Simulation summary

GGA-PBEsol run on tetragonal SrCuSeF in P4/nmm (remark: doubtful) finished: static dielectric constant κ = 13.1
PET-MAD-S 1.6 (machine-learned potential) run on Mg3HgZnTe5 in R3m (remark: without LO-TO splitting) finished: top zone-centre optical mode = 293 cm⁻¹
r²SCAN run on ZrRuSi in P-62m, +4.5% uniaxial strain along [11-20] finished: mean atomic volume = 16.2 Å³ per atom; vs experimental value: unstrained ZrRuSi (P-62m): volume 15.78 Å³/atom (diffraction)
rVV10 run on S in I4/mmm finished: mean atomic volume = 22.8 Å³ per atom; vs experimental value: S (Fddd): volume 25.76 Å³/atom (298 K, diffraction)
r²SCAN run on orthorhombic NbPdSi in Pnma, -1.2% biaxial strain in the (010) plane (remark: doubtful: the average over energy may be far from the value at the Fermi level itself, and can even change the other way) finished: average DOS within approximately ±0.4 eV of the Fermi level = 0.529 states/eV per atom
SevenNet-l3i5 (machine-learned potential) run on Ag3CuAl2 in Amm2 finished: bulk modulus B = 101 GPa
SCAN0 run on orthorhombic ordered Cu2Cd0.5Hg0.5SnTe4 in Amm2, at 4 GPa finished: calculated electronic band gap = 1.20 eV
r²SCAN run on CaCdCu4O6 in Pmm2 finished: mean atomic volume = 12.0 Å³ per atom
GGA-PBEsol run on L10 FePd, spins parallel finished: net spin moment = 1.61 μ_B/atom; vs experimental value: FePd (alloy, Fm-3m): saturation moment per atom 1.685 μB (magnetic induction)
GGA-PBEsol run on Ti2Cu3Ag3 in Pmm2, +2.4% biaxial strain in the (001) plane finished: mean atomic volume = 14.9 Å³ per atom
GW (G₀W₀@r²SCAN) run on Ca3Cu2Cd2P4 in P-3m1 finished: calculated Eg (direct) = 1.345 eV
GGA-PBEsol run on monoclinic Ba2InSbP in P2_1/m, at 2 GPa finished: average DOS within approximately ±0.2 eV of the Fermi level = 0.504 states/eV per atom
vdW-DF-C09 run on tetragonal Co3InSn2 in P4mm finished: calculated electronic band gap = 0.00 eV
HSEsol run on Hf5Pb in Cmmm finished: average DOS within approximately ±0.2 eV of the Fermi level = 0.541 states/eV per atom
RPA@r²SCAN run on LiCaBN2 in I-4m2 finished: ΔEf = -1.02 eV per atom
optB86b-vdW run on cubic Sn4GaS8 in F-43m (remark: doubtful: it includes the strain energy of another functional's geometry) finished: ΔEf = -0.52 eV per atom
r²SCAN run on Fe8Ag in I4/mmm, spins ferromagnetic finished: lattice constant a = 8.678 Å, lattice constant c = 2.980 Å, volumetric mass density = 8.206 g/cm^3, average nearest-neighbor distance = 2.456 Å
GGA-PBEsol run on rhombohedral LaFeO3 (remark: doubtful) finished: mean atomic volume = 11.2 Å³ per atom; vs experimental value: LaFeO3 (Pnma): volume 12.14 Å³/atom (275 K, diffraction)
PET-OMat-S (machine-learned potential) run on hexagonal CdTe, +1.2% shear strain between [11-20] and [1-100] finished: strain energy Es = 0.194 meV atom⁻¹, shear stress τ = 0.144 GPa
DFT-LDA run on B7AlAs2Sb6 in Pm (remark: doubtful: it includes the strain energy of another functional's geometry) finished: ΔEf = 0.36 eV per atom
GGA-PBEsol run on MnPt3 in P63/mmc, on the lattice of MnFe3 finished: G_VRH = 299.9 GPa, E_VRH = 830.6 GPa, elastic stiffness constant C11 = 1610 GPa, elastic stiffness constant C12 = 959.6 GPa, elastic stiffness constant C13 = 974.6 GPa, elastic stiffness constant C33 = 1798 GPa
HSEsol run on rhombohedral TlSbF6 in R-3 finished: average electron effective mass = 0.96 m_e
N12 run on Fe5PdNi6 in Cmmm finished: average DOS within approximately ±0.4 eV of the Fermi level = 0.924 states/eV per atom, degree of spin polarisation around EF = -47.54 %, maximum local spin moment = 2.644 Bohr magnetons
r²SCAN run on monoclinic Hf2O3 in C2/m, +1.5% uniaxial strain along [010], other dimensions held finished: average DOS within approximately ±0.2 eV of the Fermi level = 0.342 states/eV per atom, strain energy Es = 2.450 meV atom⁻¹, longitudinal stress in uniaxial tension (+) or compression (−) = 3.875 GPa
r²SCAN run on monoclinic LaAu2BiS4 in P2/m finished: volumetric mass density = 7.750 g/cm^3, average nearest-neighbor distance = 2.678 Å, lattice constant a = 7.076 Å, unit cell dimension b = 4.043 Å, lattice constant c = 7.321 Å, angle β between the conventional lattice vectors a and c = 117.1 °
GGA-PBEsol run on Ti4NO in I41md finished: lattice constant a = 6.938 Å, lattice constant c = 5.974 Å, volumetric mass density = 5.117 g/cm^3, average nearest-neighbor distance = 2.045 Å
GGA-PBEsol run on monoclinic Sn2MnSe3S3 in Cm finished: net spin moment = 0.32 μ_B/atom
PET-OMat-S (machine-learned potential) run on monoclinic TaMo2S4 in C2/m finished: mean atomic volume = 16.7 Å³ per atom
DFT-LDA run on tetragonal U2OsC2 in I4/mmm, +3.6% biaxial strain in the (001) plane finished: calculated electronic band gap = 0.00 eV
RS-DDH run on triclinic C14H14N4O4 in P-1, at 1 GPa finished: calculated electronic band gap = 4.37 eV
vdW-DF3-opt1 run on cubic CoAl2 in Fm-3m finished: average DOS within approximately ±0.2 eV of the Fermi level = 0.622 states/eV per atom, mean magnitude of the group velocity on the Fermi surface = 5.729 10⁵ m/s, G_VRH = 52.45 GPa, E_VRH = 137.8 GPa, elastic stiffness constant C11 = 200.8 GPa, elastic stiffness constant C12 = 84.98 GPa
r²SCAN run on monoclinic CsNaZnS2 in C2/c finished: average electron effective mass = 0.28 m_e